Computed values

orthorhombic ordered SrYCuSe0.5S0.5Te2 (space group Amm2) by r²SCAN → reciprocal of the direction-averaged inverse hole effective mass 0.389 m0
orthorhombic CuBSeS (space group I2_12_12_1), (1,1) superlattice by TASK → reciprocal of the direction-averaged inverse hole effective mass 0.774 m0, median optical transition energy 6.398 eV
NaScS2 (space group P3m1) by vdW-DF2 → reciprocal of the direction-averaged inverse hole effective mass 0.574 m0, median optical transition energy 4.668 eV
orthorhombic AgGa3AsPSe2 (space group Pmm2), (1,1) superlattice by r²SCAN → reciprocal of the direction-averaged inverse hole effective mass 0.232 m0
tetragonal ordered In0.5Ga0.5P (space group P-42_1m), (2,2) superlattice by mBJ → reciprocal of the direction-averaged inverse hole effective mass 0.382 m0
monoclinic KZrO3 (space group C2/m) by HSE (remark: doubtful) → reciprocal of the direction-averaged inverse hole effective mass 2.869 m0
2H-CuAlO2 by HSE (remark: doubtful) → reciprocal of the direction-averaged inverse hole effective mass 3.209 m0 [lab value: CuAlO2 (delafossite 3R, R-3m): hole mass = 0.6 m_e (single crystal, in the basal plane, 300 K, ARPES)]
zinc-blende SiC by TASK → reciprocal of the direction-averaged inverse hole effective mass 0.455 m0 [lab value: hole mass = 0.45 m_e (3C)]
RbZnAs (space group P63/mmc) by rMS-RPBEl → reciprocal of the direction-averaged inverse hole effective mass 0.074 m0
monoclinic ordered Mg0.25Cd0.25Zn0.25Hg0.25Se (space group Pm), (2,2) superlattice by r²SCAN (remark: doubtful) → reciprocal of the direction-averaged inverse hole effective mass 0.299 m0
monoclinic BiSbTe2Se2 (space group C2/m), (2,2) superlattice by MVS → reciprocal of the direction-averaged inverse hole effective mass 0.218 m0
tetragonal B2AsP (space group P-4m2), (4,4) superlattice by r²SCAN → reciprocal of the direction-averaged inverse hole effective mass 0.264 m0, median optical transition energy 6.230 eV
orthorhombic In2NbVO8 (space group Amm2), (1,1) superlattice by PBEsol+U (remark: doubtful) → reciprocal of the direction-averaged inverse hole effective mass 1.769 m0
rhombohedral ordered Cd0.5Hg0.5CN2 (space group R-3m), (2,2) superlattice by HSE (remark: doubtful) → reciprocal of the direction-averaged inverse hole effective mass 1.066 m0
AuAlS2 (space group P3m1) by r²SCAN → reciprocal of the direction-averaged inverse hole effective mass 0.571 m0
ZnSiSbAs (space group Pc), 2 + 2 superlattice by HSE (remark: doubtful) → reciprocal of the direction-averaged inverse hole effective mass 0.344 m0
monoclinic ordered In0.5Ga0.25Al0.25Sb0.5As0.5 (space group Cm), (2,2) superlattice by r²SCAN → reciprocal of the direction-averaged inverse hole effective mass 0.079 m0
tetragonal Bi2VSbO8 (space group I-4), (1,1) superlattice by GGA-PBEsol → reciprocal of the direction-averaged inverse hole effective mass 1.218 m0
monoclinic LiTlBr2Cl2 (space group Cm), (1,1) superlattice by rev-vdW-DF2 (remark: doubtful) → reciprocal of the direction-averaged inverse hole effective mass 1.124 m0
monoclinic BaSr2TeS2 (space group Cc) by HSE → reciprocal of the direction-averaged inverse hole effective mass 0.521 m0
monoclinic AgPO2 (space group Pm) by r²SCAN+D3(BJ) → reciprocal of the direction-averaged inverse hole effective mass 0.463 m0
Tl2Ag2SeS (space group P21/m), 2 + 2 superlattice by r²SCAN → reciprocal of the direction-averaged inverse hole effective mass 0.646 m0, median optical transition energy 3.303 eV
Pb2CdS3 (space group Immm) by r²SCAN → reciprocal of the direction-averaged inverse hole effective mass 0.298 m0
rhombohedral CsScTe2 (space group R-3m) by r²SCAN → reciprocal of the direction-averaged inverse hole effective mass 0.328 m0
trigonal CaMg2Se3 (space group P-3m1) by r²SCAN → reciprocal of the direction-averaged inverse hole effective mass 0.438 m0
tetragonal SrLiCuO2 (space group P-4m2), (2,2) superlattice by HSE (remark: doubtful: two programs disagree under PBEsol) → reciprocal of the direction-averaged inverse hole effective mass 5.880 m0
tetragonal Sr3MgSe2S2 (space group P4mm), (4,4) superlattice by GGA-PBEsol → reciprocal of the direction-averaged inverse hole effective mass 0.492 m0
rhombohedral ordered Cd0.75Mg0.25Se0.5S0.5 (space group R3m), (4,4) superlattice by GGA-PBEsol → reciprocal of the direction-averaged inverse hole effective mass 0.321 m0
monoclinic Ba2SrMgSe4 (space group P2/m) by GLLB-SC → reciprocal of the direction-averaged inverse hole effective mass 0.552 m0
orthorhombic Sc2SeSF2 (space group Pmm2), (3,3) superlattice by HSE (remark: doubtful) → reciprocal of the direction-averaged inverse hole effective mass 0.484 m0
tetragonal Rb2AgAuC4 (space group P-4m2), (2,2) superlattice by AK13 (remark: doubtful) → reciprocal of the direction-averaged inverse hole effective mass 0.933 m0
CsBrCl2 (space group R-3m) by PBEsol+D3 → reciprocal of the direction-averaged inverse hole effective mass 1.884 m0